{"compound": "VSe2", "space_group": "R-3m", "method": "rVV10", "net magnetic moment μ [Bohr magnetons per atom]": 0.3}
{"compound": "CoSrS2O8", "space_group": "C2/m, #12", "system": "with the lattice vectors of BaCoS2O8", "method": "r2SCAN+rVV10", "net magnetic moment μ [Bohr magnetons per atom]": 0.2}
{"compound": "L12 Pt3V", "system": "under uniaxial strain of +3% in the [001] direction", "method": "DFT-LDA", "net magnetic moment μ [Bohr magnetons per atom]": 0.3, "measured": "unstrained Pt3V (Cu3Au type, Pm-3m): saturation moment per atom 0.0253 μB (atomically ordered)"}
{"compound": "copper metasilicate", "space_group": "Pmma, #51", "system": "biaxial ε_∥ = +1%, (001) plane", "method": "HSE06+D3(BJ)", "remark": "not the ground state", "net magnetic moment μ [Bohr magnetons per atom]": 0.2}
{"compound": "TiV2O5", "space_group": "Cmcm, #63", "system": "with the lattice vectors of Al2TiO5", "method": "r2SCAN meta-GGA", "net magnetic moment μ [Bohr magnetons per atom]": 0.5}
{"compound": "InNi4Nd", "space_group": "F-43m, #216", "method": "DFT (PBEsol)", "net magnetic moment μ [Bohr magnetons per atom]": 0.5}
{"compound": "AgNi2Co", "space_group": "R-3m, #166", "method": "DFT-LDA", "net magnetic moment μ [Bohr magnetons per atom]": 0.7}
{"compound": "HgMnSeTe", "space_group": "P3m1, #156", "method": "DFT (PBEsol)", "remark": "not the ground state", "net magnetic moment μ [Bohr magnetons per atom]": 1.2}
{"compound": "NiNa2O2", "space_group": "R-3m, #166", "system": "with the lattice vectors of Ag2NiO2", "method": "HISS", "remark": "doubtful: it relaxed to a cell whose proportions differ from the given one's by over 8%", "net magnetic moment μ [Bohr magnetons per atom]": 0.4}
{"compound": "D022 VPd3", "space_group": "I4/mmm", "method": "optB88-vdW", "net magnetic moment μ [Bohr magnetons per atom]": 0.1}
{"compound": "Ni3Pd", "space_group": "I4/mmm", "system": "on the lattice of Pt3Pd", "method": "DFT-LDA", "net magnetic moment μ [Bohr magnetons per atom]": 0.6, "measured": "unstrained Ni0.75Pd0.25 (alloy, Fm-3m): saturation moment per atom 0.59 μB"}
{"compound": "Cr3Co4Zn", "space_group": "R-3m", "method": "r2SCAN meta-GGA", "net magnetic moment μ [Bohr magnetons per atom]": 1.0}
{"compound": "Al2AgCuCo4", "space_group": "Cmmm, #65", "system": "biaxial ε_∥ = +4.5%, (001) plane", "method": "r2SCAN meta-GGA", "net magnetic moment μ [Bohr magnetons per atom]": 0.8}
{"compound": "InGeCrF6", "space_group": "P3, #143", "system": "under uniaxial strain of -0.75% in the [11-20] direction", "method": "TPSSh", "net magnetic moment μ [Bohr magnetons per atom]": 0.3}
{"compound": "CoV", "space_group": "Pm-3m", "method": "DFT (PBEsol)", "net magnetic moment μ [Bohr magnetons per atom]": 0.9}
{"compound": "VS2", "space_group": "R-3m", "system": "+1.6% biaxial strain in the (0001) plane, other dimensions held", "method": "HSE06+D3(BJ)", "net magnetic moment μ [Bohr magnetons per atom]": 0.3}
{"compound": "nickel stannate", "space_group": "R-3, #148", "system": "under uniaxial strain of -0.75% in the [11-20] direction", "method": "r2SCAN+rVV10", "net magnetic moment μ [Bohr magnetons per atom]": 0.4}
{"compound": "FeLiCl4", "space_group": "I-4, #82", "method": "HISS", "remark": "doubtful: it relaxed to a cell whose proportions differ from the given one's by over 8%", "net magnetic moment μ [Bohr magnetons per atom]": 0.8}
{"compound": "Cu3AlNi2", "space_group": "P3m1", "system": "on the lattice of Ru3AlNi2", "method": "r2SCAN meta-GGA", "net magnetic moment μ [Bohr magnetons per atom]": 0.2}
{"compound": "L10 PtCo", "space_group": "P4/mmm, #123", "system": "under uniaxial strain of -2% in the [001] direction", "method": "optB88-vdW", "net magnetic moment μ [Bohr magnetons per atom]": 1.1, "measured": "unstrained PtCo (P4/mmm): net moment 1.2 μB/atom"}
{"compound": "Ir2MnTa", "space_group": "P4/mmm, #123", "method": "HSE06 hybrid DFT", "remark": "doubtful: it relaxed to a cell whose proportions differ from the given one's by over 8%", "net magnetic moment μ [Bohr magnetons per atom]": 1.0}
{"compound": "OsInO4", "space_group": "P21/c", "method": "DFT (PBEsol)", "net magnetic moment μ [Bohr magnetons per atom]": 0.1}
{"compound": "FeCaOS", "space_group": "P21, #4", "method": "r2SCAN meta-GGA", "net magnetic moment μ [Bohr magnetons per atom]": 0.0}
{"compound": "gadolinium tantalate", "space_group": "P2/c, #13", "system": "biaxial ε_∥ = +1%, (001) plane", "method": "DFT (PBEsol)", "net magnetic moment μ [Bohr magnetons per atom]": 1.2, "measured": "unstrained GdTaO4 (C2/c): saturation moment per atom 1.147 μB (powder, saturating magnetisation at 2 K and 9 T)"}